compound & space group & case & method & remark & result & experiment \\
\hline
VReSTe3 & P3m1 & with the lattice vectors of WReSTe3 & r²SCAN & - & electronic density of states near the Fermi level (within about 0.2 eV) 0.637 states/eV per atom; spin polarization near the Fermi level -15.22 %; largest atomic spin magnetic moment 0.721 μ_B & - \\
Os4Cd3Si3 & C2/m & - & optB86b-vdW & doubtful: it includes the strain energy of another functional's geometry & heat of formation 0.11 eV per atom & - \\
Li4Zn2SiGeO8 & Pm & - & MACE-MPA-0 (machine-learned potential) & - & K0 87 GPa & - \\
TaNbC2 & R-3m & biaxially strained by +2.4% in the (0001) plane & PBEsol+SOC & - & electronic density of states near the Fermi level (within about 0.2 eV) 0.365 states/eV per atom; Fermi velocity averaged over the Fermi surface 6.957 10⁵ m/s & - \\
TaVO5 & Cm & uniaxially strained by +4.5% along [100], zero transverse strain & PBEsol & - & hole effective mass (harmonic mean over directions) 2.421 m0; E_strained − E_unstrained 21.51 meV atom⁻¹; uniaxial stress (tension positive) 11.65 GPa & - \\
Li4Co3OF8 & Cm & +2% biaxial strain in the (100) plane & WC & - & net magnetic moment μ 0.56 μ_B/atom & - \\
LaYHf2O7 & Imma & - & PBEsol & - & maximum distance from O to its first-shell neighbors 2.355 Å & - \\
Ni3Fe & Fm-3m & - & MACE-MPA-0 (machine-learned potential) & - & V/N 11.2 A^3/atom & Ni3Fe (Pm-3m): volume 11.14 Å³/atom (diffraction) \\
Sc2GeHfO7 & Cm & biaxially strained by +1% in the (001) plane & revTPSS & - & E_strained − E_unstrained 1.396 meV atom⁻¹; average in-plane stress (tensile positive) 1.960 GPa & - \\
NaLi3H4 & Pmmm & biaxially strained by +1.5% in the (100) plane & PBE & - & effective mass of electrons 0.38 m0 & - \\
potassium lutetium sulfide & R-3m & biaxially strained by -1.5% in the (10-10) plane & PET-OMat-S+D3(BJ) (machine-learned potential) & - & E_strained − E_unstrained 3.629 meV atom⁻¹; average in-plane stress (tensile positive) -1.643 GPa & - \\
α-CdSO4 & Pmn21 & - & AM05 & - & calculated direct gap Eg,dir 3.332 eV & - \\
NbRuCN & P3m1 & - & PW91 & - & calculated VBM–CBM gap 0.00 eV & - \\
VTa2C3 & P-3m1 & - & MACE-MPA-0 (machine-learned potential) & - & elastic tensor component C44 224.3 GPa; Poisson's ratio νH in the Hill approximation 0.251; longitudinal sound velocity vl (polycrystalline) 7.109 km/s; shear sound speed (polycrystalline) 4.101 km/s; Debye characteristic temperature from elastic data 619.1 K & - \\
cubic double perovskite strontium zinc tungstate & - & under 8 GPa pressure & rev-vdW-DF2 & - & calculated direct gap Eg,dir 3.240 eV & - \\
cadmium sulfide & F-43m & with the lattice vectors of CdSe & GW (G0W0@PBE) & - & calculated direct gap Eg,dir 1.476 eV & unstrained CdS (zincblende, F-43m): band gap 2.4 eV (300 K, direct) \\
MgZnO2 & P3m1 & -0.8% uniaxial strain along [11-20] & PBE & - & softest optical mode frequency at q = 0 (negative if unstable) 129.0 1/cm; mean clamped-ion dielectric constant 3.762 & - \\
K2Ge2PSb & P3m1 & - & PBE & doubtful & shear modulus (VRH average) 8.86 GPa; modulus of elasticity (Hill average) 24.10 GPa; elastic tensor component C11 42.56 GPa; elastic tensor component C12 32.53 GPa; elastic tensor component C13 16.48 GPa; elastic tensor component C33 44.02 GPa & - \\
HfZrSi2O8 & C2/m & - & PBE & - & calculated VBM–CBM gap 1.61 eV & - \\
Ba2PCl & R-3m & - & PBEsol & without LO-TO splitting & highest-frequency Γ mode without LO–TO splitting 222 1/cm & - \\
TaMn6Al3As3 & P-6m2 & - & PET-OMat-S (machine-learned potential) & - & heat of formation -0.24 eV per atom & - \\
PbSi3C2Ge2 & Cmm2 & -2% [001] uniaxial strain & r²SCAN & - & V/N 16.7 A^3/atom & - \\
TiMo & C2/m & +1.5% [001] uniaxial strain & LDA & - & electronic density of states near the Fermi level (within about 0.2 eV) 1.348 states/eV per atom; E_strained − E_unstrained 1.416 meV atom⁻¹; uniaxial stress (tension positive) 2.417 GPa & - \\
RbLiTa2O6 & P4/mmm & - & SevenNet-0 (machine-learned potential) & - & V/N 13.0 A^3/atom & - \\